Calculated properties

Task: estimate the r²SCAN result for the (0001) surface plane of C40 niobium disilicide in P6422 (4.4 Å thick).
Answer: specific surface energy 2.24 J/m²

Q: What does PBE give for the (001) surface of CaZnF4 in I41/a (5.6 Å film)?
A: The electron affinity χ is 3.17 eV.

Q: What does PBE give for a nanosheet of InGaSeTe?
A: The computed maximum gap around the Fermi energy is 1.503 eV and the computed gap between the highest occupied and lowest unoccupied levels is 1.503 eV.

Task: estimate the HSEsol result for the (11-20) surface plane of ordered Mg0.75Zn0.25O in R-3m (6.0 Å thick).
Answer: VBM depth below vacuum 5.69 eV

Task: estimate the PBE result for the Al_{In} defect (6-fold site) in Ni3In2S2 shandite (1-in-8 replacement).
Answer: lattice parameter a 5.426 Å, cell parameter along the c axis 13.47 Å, average bond length at the dopant site (6 nearest neighbors) 2.615 Å and ΔV_atom/V_atom -1.712 %

Task: estimate the PET-MAD-S 1.6 (machine-learned potential) result for the N_{C} defect in Si4C3Ge in P-43m (1-in-12 replacement).
Answer: substitutional energy -0.43 eV

Task: estimate the r²SCAN result for the neutral W_{i} defect in W3VS8 in Pmm2 (pure-element reservoirs, 24-atom supercell) (remark: doubtful: it includes the strain energy of another functional's geometry).
Answer: defect formation enthalpy ΔH_f 1.81 eV

Task: estimate the PET-OMAD-S (machine-learned potential) result for the neutral Ru_{Ta} defect in TiTaRu2 in P4/mmm (pure-element reservoirs, 32-atom supercell).
Answer: defect formation enthalpy ΔH_f 0.52 eV

Q: What does r²SCAN0 give for B20 CoSi in P213?
A: The computed energy band gap is 0.00 eV.

Q: What does PBE+D3(BJ) give for a sheet of 1T-VTe2 in P-3m1 (3 layers)?
A: The avg. NN distance r_NN is 2.676 Å, the out-of-plane distance between the outermost atoms is 16.41 Å and the mean interlayer spacing ⟨d⟩ is 6.468 Å.

Q: What does PBE give for the (101) surface plane of thallium gallium telluride (TlGaTe2) in I4/mcm (7.9 Å thick)?
A: The VBM depth below vacuum is 4.58 eV.

Q: What does HSE06 give for the (100) surface plane of ordered Zr0.5Ti0.5O2 in Pmma (3.9 Å thick)?
A: The computed minimum direct energy gap is 4.873 eV.
In the lab, bulk Zr0.5Ti0.5O2 (alloy, Pbcn) shows a band gap of 3.65 eV (diffuse reflectance at room temperature).

Q: What does PBEsol give for the (010) surface plane of SnHfS3 in Pnma (7.4 Å thick) (remark: doubtful: it includes the strain energy of another functional's geometry)?
A: The specific surface energy is 0.66 J/m².

Task: estimate the MACE-MPA-0 (machine-learned potential) result for TaNbN in P3m1.
Answer: V/N 13.4 A^3/atom

Task: estimate the r²SCAN result for Cs3AuGe4 in Pmmn (remark: doubtful: it includes the strain energy of another functional's geometry).
Answer: ΔE_f -0.34 eV/atom

Q: What does r²SCAN+rVV10 give for TiSnSe in P3m1?
A: The electronic density of states near the Fermi level (within about 0.4 eV) is 0.631 states/eV per atom.

Task: estimate the LDA result for the (100) surface plane of ZrGa2-type TiAl2 (7.8 Å thick) (remark: doubtful: it includes the strain energy of another functional's geometry).
Answer: specific surface energy 2.03 J/m²

Q: What does SevenNet-l3i5 (machine-learned potential) give for the (110) surface plane of Ca3BN3 in P4/mmm (5.1 Å thick)?
A: The specific surface energy is 0.53 J/m².

Task: estimate the PET-OMat-S (machine-learned potential) result for CoCuSi4 in R-3m.
Answer: ΔE_f -0.15 eV/atom

Q: What does optB86b-vdW give for a nanosheet of HfSTe in P3m1 (thickness 1 layer) (remark: doubtful: it includes the strain energy of another functional's geometry)?
A: The ΔE_f is -1.18 eV/atom.

Task: estimate the PET-MAD-S 1.6 (machine-learned potential) result for In3Ga3SbAs5 in Cm.
Answer: G_VRH 29.97 GPa, polycrystalline Young's modulus (Hill) 76.17 GPa, maximum phonon frequency at Γ (simulation cell) 240.2 cm-1, enthalpy of mixing ΔH_mix from the R3m end members InGaSb2 and InGaAs2 -5.838 meV/atom, VRH Poisson's ratio 0.271 and theoretical Vickers hardness (H_v, empirical model) 4.526 GPa

Q: What does HSEsol give for the (111) surface plane of diamond cubic silicon in Fd-3m (9.5 Å film with H-terminated surfaces)?
A: The electron affinity χ is 3.51 eV.

Task: estimate the r²SCAN result for the Sb_{Si} defect (site 2 of 2) in SnSi2N4 in P21/m (1-in-8 replacement) (remark: doubtful).
Answer: substitutional energy 6.04 eV

Q: What does LDA+SOC give for a nanosheet of γ-gallium selenide in R3m (thickness 1 layer)?
A: The electron affinity χ is 4.10 eV.
As measured, GaSe (phase not stated) has an electron affinity of 3.35 eV.